First-principles data

Task: estimate the GGA-PBE result for SrHgTi2O6 (Immm).
Answer: density 6.68 g/cm³, energy above competing phases 76 meV/atom and cohesive energy 5.60 eV/atom

Experiment gives FeOF (rutile, P42/mnm) a density of 4.56 g/cm³ (X-ray density, X-ray cell).
Q: What does r2SCAN+rVV10 give for orthorhombic FeOF (Pmmn, no. 59)?
A: The density is 4.63 g/cm³, the energy above competing phases is 81 meV/atom and the cohesive energy is 4.95 eV/atom.

Q: What does DFT-LDA give for Li2ZnIn2S5 (P-1)?
A: The density is 4.54 g/cm³.

Q: What does r2SCAN meta-GGA give for orthorhombic TiMoB<sub>2</sub> (Pmc2<sub>1</sub>, no. 26)?
A: The density is 6.68 g/cm³, the energy above competing phases is 7 meV/atom, the cohesive energy is 6.53 eV/atom and the states at Fermi level is 0.16 per eV per atom.

In experiments on SbF3 (orthorhombic, Ama2), the formation enthalpy is -915.5 kJ/mol (298 K).
Task: estimate the r2SCAN+rVV10 result for SbF3 (R3m).
Answer: formation energy -2.50 eV per atom

Q: What does r2SCAN+U+rVV10 give for Na3YMn2O6 (sodium yttrium manganese oxide) (P-1)?
A: The formation energy is -2.36 eV per atom.

Task: estimate the HSE06 hybrid DFT result for tetragonal CaAlH<sub>4</sub>(BH<sub>4</sub>) (P-42m, no. 111).
Answer: calculated least direct gap 5.80 eV

Q: What does HSE06+D3 give for orthorhombic PtBr<sub>4</sub> (Fdd2, no. 43)?
A: The volume is 25.5 Å³ per atom.

Q: What does r2SCAN meta-GGA give for Lu3Zn11 (Immm)?
A: The shear modulus is 40.2 GPa and the Young's modulus is 105 GPa.

Q: What does r2SCAN meta-GGA give for monoclinic Rh<sub>2</sub>IrSb<sub>3</sub>Te<sub>3</sub> (P2<sub>1</sub>, no. 4)?
A: The volume is 22.6 Å³ per atom.

Task: estimate the r2SCAN meta-GGA result for trigonal BaInGeH (P3m1, no. 156).
Answer: volume 23.9 Å³ per atom

Task: estimate the optB86b-vdW result for tetragonal Cu<sub>2</sub>WSe<sub>4</sub> (I-42m, no. 121).
Answer: formation energy -0.28 eV per atom

Q: What does G0W0 with the Bethe-Salpeter equation (from r2SCAN) give for alpha-BeSO<sub>4</sub> (remark: estimated for the indirect exciton, with the direct one at 9.66 eV)?
A: The calculated optical gap by G0W0 and the Bethe-Salpeter equation is 9.44 eV.

Experimentally, Al3O3N (cubic, Fd-3m) has a density of 3.78 g/cm³ (calculated from lattice parameter).
Q: What does r2SCAN meta-GGA give for Al3O3N (Ima2)?
A: The density is 3.72 g/cm³, the energy above competing phases is 70 meV/atom and the cohesive energy is 6.20 eV/atom.

Task: estimate the r2SCAN+rVV10 result for cubic CdSc<sub>2</sub>Te<sub>4</sub> (Fd-3m, no. 227).
Answer: magnetic moment 0.00 μB per atom

Experimentally, Na3Sb (P63/mmc) has a formation enthalpy of -200 kJ/mol (298 K, thermochemical tables).
Task: estimate the r2SCAN meta-GGA result for hexagonal Na<sub>3</sub>Sb (P6<sub>3</sub>/mmc, no. 194).
Answer: formation energy -0.58 eV per atom

Task: estimate the r2SCAN meta-GGA result for orthorhombic LaGdMoO<sub>6</sub> (C222, no. 21).
Answer: magnetic moment 0.00 μB per atom

Task: estimate the r2SCAN meta-GGA result for cubic Fe<sub>3</sub>P (Fm-3m, no. 225).
Answer: volume 10.7 Å³ per atom

Task: estimate the r2SCAN+U result for rhombohedral LiBe<sub>2</sub>FeO<sub>4</sub> (R-3m, no. 166).
Answer: formation energy -2.38 eV per atom

Task: estimate the GGA-PBE result for orthorhombic EuPdTl<sub>2</sub> (Cmcm, no. 63).
Answer: density 10.75 g/cm³, energy above competing phases 13 meV/atom, cohesive energy 2.85 eV/atom and states at Fermi level 0.70 per eV per atom

In the lab, LiAlSiO4 (eucryptite) shows a density of 2.67 g/cm³ (specific gravity).
Q: What does HSE06 hybrid DFT give for LiAlSiO4 (Pc)?
A: The calculated least direct gap is 7.13 eV, the density is 2.57 g/cm³ and the energy above competing phases is 28 meV/atom.

Experimentally, Rb2SbCl6 (Fm-3m) has a volume of 28.96 Å³/atom (293 K, diffraction).
Task: estimate the r2SCAN meta-GGA result for Rb2SbCl6 (C2/m).
Answer: volume 29.8 Å³ per atom

Q: What does an independent-particle absorption spectrum (r2SCAN, shifted to G0W0's gap) give for Sr2GeP4 (I-42d) (gap: G0W0, wavelength: 808, thickness: 500)?
A: The calculated height of the onset of absorption above the band gap is 0.46 eV, the refractive index at 808 nm is 3.17 and the birefringence at 808 nm is 0.272.

Q: What does r2SCAN meta-GGA give for SrMn3Cu2Bi4 (P-3m1)?
A: The volume is 24.3 Å³ per atom.

Task: estimate the r2SCAN+U+rVV10 result for tetragonal SrLaV<sub>2</sub>O<sub>6</sub> (I-4, no. 82).
Answer: calculated least direct gap 0.73 eV

Task: estimate the r2SCAN+rVV10 with independent particles and HSE06's gap, at long wavelengths result for monoclinic KSbSe<sub>2</sub> (C2/c, no. 15) (gap: HSE06, wavelength: 589, thickness: 500).
Answer: long-wave refractive index by independent particles 2.62 and long-wave birefringence by independent particles 0.683

Task: estimate the r2SCAN+U result for Na2MnCl4 (Pbam).
Answer: largest altermagnetic splitting 0.03 eV, mean altermagnetic splitting 0.003 eV and lead of the best altermagnetic order over the best other 0.0 meV per magnetic atom

Q: What does r2SCAN meta-GGA give for tetragonal Fe<sub>17</sub>Al<sub>12</sub>Si<sub>11</sub> (P4/mmm, no. 123)?
A: The magnetic moment is 0.00 μB per atom.

Task: estimate the r2SCAN+U result for monoclinic MoP<sub>2</sub>O<sub>8</sub> (C2, no. 5).
Answer: density 3.42 g/cm³ and energy above competing phases 11 meV/atom

Experimentally, V3O7 (C2/c) has a density of 3.58 g/cm³.
Task: estimate the r2SCAN+U result for monoclinic V<sub>3</sub>O<sub>7</sub> (P2<sub>1</sub>/m, no. 11).
Answer: density 3.05 g/cm³ and energy above competing phases 48 meV/atom

Q: What does GGA-PBE give for monoclinic Cu<sub>2</sub>GeSe<sub>3</sub> (C2, no. 5)?
A: The magnetic moment is 0.00 μB per atom.

Q: What does r2SCAN meta-GGA give for MgTiAu2 (Fm-3m)?
A: The density is 11.30 g/cm³, the energy above competing phases is 42 meV/atom, the cohesive energy is 3.81 eV/atom and the states at Fermi level is 0.62 per eV per atom.